1. trigonal SrZrTeO6 (No. 149), (11-20) surface, against: InP: r2SCAN ionization energy (IE) calculated with a semilocal XC functional 7.64 eV, electron affinity E_ea calculated with a semilocal XC functional 4.18 eV, ΔE_c relative to InP without a hybrid functional 0.16 eV, VBO for holes coming from InP (non-hybrid DFT) 2.27 eV, minimum band offset relative to InP (semilocal DFT) 0.16 eV
2. monoclinic RbCrV2O7 (No. 13), (010) surface: r2SCAN+rVV10 ionization energy (IE) calculated with a semilocal XC functional 4.12 eV, electron affinity E_ea calculated with a semilocal XC functional 2.81 eV
3. tetragonal BaNbO2N (No. 123), (100) surface, atoms: as cut: r2SCAN+rVV10 ionization energy (IE) calculated with a semilocal XC functional 2.63 eV, electron affinity E_ea calculated with a semilocal XC functional 2.42 eV
4. Mg3MoO6 (R-3), (11-20) surface, against: water: r2SCAN+rVV10 (remark: from the mean of two faces 0.6 eV apart; about 0.7 eV less on a face of like energy) ionization energy (IE) calculated with a semilocal XC functional 6.80 eV, electron affinity E_ea calculated with a semilocal XC functional 3.98 eV
5. tetragonal ordered In0.75Al0.25P (No. 121), (110) surface: r2SCAN+rVV10 ionization energy (IE) calculated with a semilocal XC functional 5.57 eV, electron affinity E_ea calculated with a semilocal XC functional 3.88 eV
6. orthorhombic Al4CO4 (No. 36), (100) surface: r2SCAN+rVV10 ionization energy (IE) calculated with a semilocal XC functional 6.74 eV, electron affinity E_ea calculated with a semilocal XC functional 2.48 eV
7. α-Ni2SiO4, (100) surface: r2SCAN+U+rVV10 ionization energy (IE) calculated with a semilocal XC functional 5.71 eV, electron affinity E_ea calculated with a semilocal XC functional 1.82 eV
8. triclinic SrY2Si3O10 (No. 2), (100) surface, atoms: as cut: r2SCAN+rVV10 ionization energy (IE) calculated with a semilocal XC functional 9.22 eV, electron affinity E_ea calculated with a semilocal XC functional 3.51 eV
9. orthorhombic MgGa2SiN4 (No. 31), (110) surface, atoms: as cut, against: InP: r2SCAN+rVV10 ionization energy (IE) calculated with a semilocal XC functional 5.38 eV, electron affinity E_ea calculated with a semilocal XC functional 1.96 eV, ΔE_c relative to InP without a hybrid functional 2.36 eV, VBO for holes coming from InP (non-hybrid DFT) 0.00 eV, minimum band offset relative to InP (semilocal DFT) 0.00 eV
10. tetragonal GaAlTeO6 (No. 102), (101) surface, against: GaAs: r2SCAN+rVV10 (remark: about 0.9 eV more on a face of like energy) ionization energy (IE) calculated with a semilocal XC functional 7.44 eV, electron affinity E_ea calculated with a semilocal XC functional 4.82 eV
11. orthorhombic ordered Sc0.5Ga0.5N (No. 26), (110) surface, atoms: as cut: r2SCAN ionization energy (IE) calculated with a semilocal XC functional 5.04 eV, electron affinity E_ea calculated with a semilocal XC functional 2.15 eV
12. Ba2Bi2O5 (P21/c), (100) surface, atoms: as cut, against: GaAs: r2SCAN+rVV10 ionization energy (IE) calculated with a semilocal XC functional 6.22 eV, electron affinity E_ea calculated with a semilocal XC functional 4.04 eV
13. orthorhombic Mg4TiN4 (No. 63), (110) surface: r2SCAN ionization energy (IE) calculated with a semilocal XC functional 3.75 eV, electron affinity E_ea calculated with a semilocal XC functional 1.21 eV
14. Sr2Ta2O7 (Cmcm), (010) surface, atoms: as cut: r2SCAN+rVV10 ionization energy (IE) calculated with a semilocal XC functional 4.36 eV, electron affinity E_ea calculated with a semilocal XC functional 0.92 eV
15. orthorhombic CdAlSbTe (No. 31), (100) surface, against: Si: r2SCAN+rVV10 ionization energy (IE) calculated with a semilocal XC functional 5.23 eV, electron affinity E_ea calculated with a semilocal XC functional 3.69 eV
16. RbInTe (Pnma), (101) surface: r2SCAN+rVV10 ionization energy (IE) calculated with a semilocal XC functional 3.13 eV, electron affinity E_ea calculated with a semilocal XC functional 2.12 eV
17. AgMgGaTe3 (C2221), (110) surface: r2SCAN+rVV10 (remark: about 0.4 eV more on a face of like energy) ionization energy (IE) calculated with a semilocal XC functional 5.06 eV, electron affinity E_ea calculated with a semilocal XC functional 3.57 eV
18. GeSiSe3 (P21/c), (100) surface: r2SCAN+rVV10 ionization energy (IE) calculated with a semilocal XC functional 5.61 eV, electron affinity E_ea calculated with a semilocal XC functional 3.78 eV
19. orthorhombic Ag3AsS4 (No. 31), (010) surface, atoms: as cut: r2SCAN+rVV10 ionization energy (IE) calculated with a semilocal XC functional 5.49 eV, electron affinity E_ea calculated with a semilocal XC functional 4.54 eV
20. α-LiGaO2 (No. 166), (10-14) surface: r2SCAN+D3 ionization energy (IE) calculated with a semilocal XC functional 6.44 eV, electron affinity E_ea calculated with a semilocal XC functional 1.45 eV
21. hexagonal CdSe (No. 186), (11-20) surface, atoms: as cut: r2SCAN+rVV10 ionization energy (IE) calculated with a semilocal XC functional 5.33 eV, electron affinity E_ea calculated with a semilocal XC functional 4.29 eV [lab value: CdSe (hexagonal, P63mc): electron affinity = 4.95 eV; CdSe (phase not stated): ionisation energy = 6.62 eV (photothreshold)]
22. orthorhombic Na2SiAs2 (No. 72), (010) surface, atoms: as cut: r2SCAN+rVV10 ionization energy (IE) calculated with a semilocal XC functional 3.54 eV, electron affinity E_ea calculated with a semilocal XC functional 2.64 eV
23. tetragonal Hg3BeTe4 (No. 121), (001) surface, against: water: r2SCAN+rVV10 (remark: about 0.5 eV more on a face of like energy) ionization energy (IE) calculated with a semilocal XC functional 4.83 eV, electron affinity E_ea calculated with a semilocal XC functional 4.24 eV
24. tetragonal ordered Mg0.2Zn0.8O (No. 87), (310) surface: r2SCAN+rVV10 ionization energy (IE) calculated with a semilocal XC functional 5.16 eV, electron affinity E_ea calculated with a semilocal XC functional 3.12 eV [lab value: Mg0.2Zn0.8O (P63mc): electron affinity = 3.7 eV (film, UPS and UV-vis Tauc gap)]